W3MoS2Se6 [P3m1] was studied in optPBE-vdW, where its computed bandgap energy equals 0.59 eV.
Mn2CoAl [F-43m] (+4.5% shear strain between [110] and [001]) was studied in DFT-r2SCAN (remark: doubtful: the run may have ended in a false, metastable or unconverged electronic or spin state), where its magnetic moment per atom equals 2.00 Bohr magnetons per atom. As measured, unstrained Mn2CoAl (F-43m) has a saturation moment per atom of 0.4875 μB (polycrystal, 5 K, SQUID).
Be6Te5O [P31m] was studied in DFT-r2SCAN, where its mean atomic volume equals 19.3 Å3/atom.
Within BEEF-vdW, HfB [P21/m] is found to have a density of states within about 0.4 eV of the Fermi energy of 0.522 states/eV per atom.
Within rSCAN, Li3BiSe3S [Cm] (remark: doubtful: it includes the strain energy of another functional's geometry) is found to have a formation energy per atom of -0.82 eV per atom.
Within DFT-r2SCAN, Cu3Si [Pm-3m] is found to have a mean atomic volume of 11.6 Å3/atom.
Within DFT-r2SCAN, Hf2GaC [R-3m] (-1.5% [11-20] uniaxial strain) is found to have a density of states within about 0.2 eV of the Fermi energy of 0.256 states/eV per atom, a ⟨vF⟩ of 6.890 10⁵ m/s, a total energy per atom referenced to zero strain of 3.131 meV/atom and a uniaxial normal stress (compression negative) of -4.173 GPa.
RuIrAu2 [I-4m2] was studied in DFT-PBEsol, where its mean atomic volume equals 15.2 Å3/atom.
MgP4 [P21/c] (at 7.5 GPa) was studied in DFT-r2SCAN, where its mean atomic volume equals 17.8 Å3/atom. Measurements on MgP4 (P21/c) at ambient pressure find a volume of 19.46 Å³/atom (diffraction).
Within LC-ωPBE, hexagonal Al4SiC4 (+2.25% axial strain along [11-20] at fixed cross-section) is found to have a computed minimum direct band gap of 7.515 eV. In the lab, unstrained Al4SiC4 (hexagonal wurtzite-type Al4SiC4, P63mc) shows a smallest direct gap of 3.2 eV (phase modulated spectroscopic ellipsometry).
Within vdW-DF2, SrZn2O3 [Immm] ((001) plane strained biaxially by -1.5%) is found to have a total energy per atom referenced to zero strain of 4.476 meV/atom and a mean in-plane stress σ∥ (positive = tensile) of -3.026 GPa.
LaAg2Pt3 [Cmmm] was studied in r2SCAN+SOC, where its formation energy per atom equals -0.56 eV per atom.
V3PdN [Pm-3m] was studied in DFT-HSE06, where its bulk elastic modulus equals 260 GPa.
Ti3NbPd2 [P4/mmm] was studied in DFT-HSE06, where its density of states within about 0.4 eV of the Fermi energy equals 0.848 states/eV per atom.
Within DFT-PBEsol, Sr3Ca5Ru2N8 [P1] is found to have a mean atomic volume of 15.8 Å3/atom.
Within SG4, 33R-SiC ((0001) plane strained biaxially by +1.5%) is found to have a total energy per atom referenced to zero strain of 8.367 meV/atom and a mean in-plane stress σ∥ (positive = tensile) of 8.540 GPa.
Within SG4, SrCa3Rh6Zn2 [R3m] is found to have a mean atomic volume of 17.7 Å3/atom.
Within DFT-PBEsol, SnSi2Ge3 [Cm] ((001) plane strained biaxially by -2%) is found to have a total energy per atom referenced to zero strain of 8.552 meV/atom and a mean in-plane stress σ∥ (positive = tensile) of -2.990 GPa.
Within r2SCAN+D3(BJ)-ATM, TiSnO4 [I-4m2] is found to have a lowest optical phonon frequency at Γ (imaginary shown as negative) of 106.6 cm⁻¹, an average electronic part of the relative permittivity of 4.823, a direction-averaged n(0) of 2.196 and a refractive index difference ne − no of -0.062.
CdZn4Se4Te [R3m] was studied in Stillinger-Weber (force field), where its Voigt–Reuss–Hill shear modulus equals 28.92 GPa, its modulus of elasticity (Hill average) equals 76.01 GPa, its elastic modulus C11 equals 125.3 GPa, its elastic modulus C12 equals 55.77 GPa, its elastic modulus C13 equals 41.45 GPa and its elastic modulus C33 equals 95.12 GPa.
MgRh2CuB [P4/mmm] was studied in DFT-PBEsol, where its ρ0λ along c equals 47.37 10⁻¹⁶ Ω m², its polycrystalline Poisson's ratio ν (Hill average) equals 0.305, its longitudinal wave speed cL in a polycrystal equals 5.976 km/s, its polycrystalline transverse sound velocity equals 3.162 km/s and its θD from elastic constants equals 449.1 K.
Within PET-OMAD-S (machine-learned potential), TiPd2In [P4/mmm] is found to have a formation energy per atom of -0.58 eV per atom.
Within DFT-PBEsol, ilmenite-type ZnGeO3 [R-3] (+3% (11-20) biaxial strain, out-of-plane dimension fixed) is found to have an εs of 21.4.
Within MS-PBEl, Cd3SnSe4 [Pm-3m] is found to have a mean atomic volume of 24.1 Å3/atom.
TaMoCN [P-3m1] was studied in WC, where its mean atomic volume equals 10.6 Å3/atom.
CdB2GeO6 [R-3] was studied in mBJ, where its computed minimum direct band gap equals 5.966 eV.
Within DFT-HSE06, Ge2NiCl6 [P-3] is found to have a magnetic moment per atom of 0.22 Bohr magnetons per atom.
Mg2SiO4 [P-3m1] (+1% biaxial strain in the (0001) plane) was studied in DFT-PBEsol, where its mean atomic volume equals 10.7 Å3/atom. Experiment gives unstrained Mg2SiO4 (Pnma) a volume of 10.36 Å³/atom (295 K, diffraction).
CaNi3ZnAl [P2/m] was studied in DFT-PBEsol, where its θD from elastic constants equals 430.9 K.
BaSr2Y [P4/mmm] was studied in DFT (LDA), where its density of states within about 0.2 eV of the Fermi energy equals 1.492 states/eV per atom and its ⟨vF⟩ equals 1.770 10⁵ m/s.
AlInNb2O8 [Cm] was studied in HSE06+BSE, where its binding energy of the lowest zero-momentum exciton equals 1.089 eV, its lowest bright exciton energy equals 4.544 eV and its refractive index at 589 nm including excitonic effects equals 2.125.
Within BEEF-vdW, Ga3BP4 [Pmm2] (remark: doubtful: it includes the strain energy of another functional's geometry) is found to have a formation energy per atom of -0.29 eV per atom.